Simulation summary

| compound | space group | system | functional | volume per atom [Å^3/atom] | measured |
|---|---|---|---|---|---|
| BaSrTi2O6 | Pm | at 6 GPa | rigid-ion Morse (force field) | 12.0 | - |
| SnGeSi | Imm2, No. 44 | - | DFT-PBEsol | 25.3 | - |
| PdPt₃Ge₂Si₂ | Pm, No. 6 | - | PET-MAD-S 1.6 (machine-learned potential) | 15.7 | - |
| Cu₂O | Pn3̄m, No. 224 | - | optB88-vdW | 13.3 | volume = 12.97 Å³/atom (diffraction) |
| SnAgFeSb | Pmn2₁, No. 31 | - | DFT-PBE | 20.3 | - |
| ReMo₃S₄Se₄ | P3m1, No. 156 | - | PBE+D3(BJ) | 18.5 | - |
| PtZr | Pm-3m | - | MACE-MPA-0 (machine-learned potential) | 19.0 | volume = 18.13 Å³/atom (diffraction) |
| Ru2Ni | P4/nmm | - | optB86b-vdW | 12.7 | - |
| ordered CsPbCl₀.₅Br₂.₅ | Fmm2, No. 42 | -1.6% equibiaxial strain in (010) | SevenNet-l3i5 (machine-learned potential) | 40.1 | - |
| zinc-blende CdSe | F-43m | -3% uniaxial strain along [001] | DFT-PBE | 29.6 | unstrained CdSe (P63mc): volume = 28.05 Å³/atom (diffraction) |
| Ti₂V₂Si₃Pd | Pm, No. 6 | +1% axial strain in the [001] direction | MACE-MPA-0 (machine-learned potential) | 14.7 | - |
| ReSeTe | R3m, No. 160 | - | PBE+D3(BJ) | 21.3 | - |
| ZnGaInO₄ | R3m, No. 160 | -0.5% axial strain in the [112̄0] direction | PET-OMat-S (machine-learned potential) | 12.2 | - |
| AlB₇N₈ | Cm, No. 8 | +3% equibiaxial strain in (001) | CHGNet 0.3.0 (machine-learned potential) | 6.7 | - |
| rhombohedral LaAlO3 | R-3c | - | DFT-PBE | 11.1 | volume = 11.05 Å³/atom (diffraction) |
| Si₅C₃Ge₂ | Cm, No. 8 | - | DFT-PBEsol | 13.8 | - |
| Sn₂LaKO₆ | P4/mmm, No. 123 | - | DFT (LDA) | 13.0 | - |
| Al₄In₂N₅Sb | P3m1, No. 156 | +2% equibiaxial strain in (0001) | rev-vdW-DF2 | 15.1 | - |
| nickeline (NiAs) | P63/mmc | -1% biaxial strain in the (10-10) plane | DFT-PBE | 14.6 | unstrained NiAs (P63/mmc): volume = 14.07 Å³/atom (diffraction) |
| Ag₃KSe₂ | C2/m, No. 12 | +0.8% equibiaxial strain in (010) | DFT-PBEsol | 23.3 | unstrained Ag3KSe2 (C2/m): volume = 23.98 Å³/atom (diffraction) |
| TlBiI4 | Cmmm | - | DFT-PBEsol | 46.0 | - |
| ScLaB₂O₆ | R3̄, No. 148 | +0.75% axial strain in the [112̄0] direction | DFT-PBEsol | 11.7 | - |
| TiNbO₄ | Cmmm, No. 65 | - | MACE-MPA-0 (machine-learned potential) | 11.5 | - |
| ordered Cd₀.₅Hg₀.₅S | P3m1, No. 156 | - | Stillinger-Weber (force field) | 25.0 | - |
| VInP₂Br₂ | P6̄m2, No. 187 | -0.5% equibiaxial strain in (0001) | DFT (LDA) | 21.6 | - |
| ZrCl₃ | P6₃/mcm, No. 193 | +1.6% equibiaxial strain in (0001) | DFT (LDA) | 24.4 | unstrained ZrCl3 (C2/m): volume = 40.84 Å³/atom (diffraction) |
| Sc₂CO | P6̄m2, No. 187 | - | DFT (LDA) | 13.3 | - |
| MnPr₂BaS₅ | I4/mcm, No. 140 | - | DFT-PBE | 24.1 | volume = 23.84 Å³/atom (diffraction) |
| Co₂RhRu | P3m1, No. 156 | -0.75% equibiaxial strain in (0001) | DFT-PBEsol | 12.0 | - |
| NiPdSi₂ | Pm, No. 6 | - | DFT-PBE | 13.7 | - |
| ilmenite TiCdO₃ | - | - | WC | 11.8 | volume = 11.85 Å³/atom (diffraction) |
| ordered In₀.₅Ga₀.₅N | Cm, No. 8 | +2.4% equibiaxial strain in (010) | DFT-PBEsol | 13.7 | - |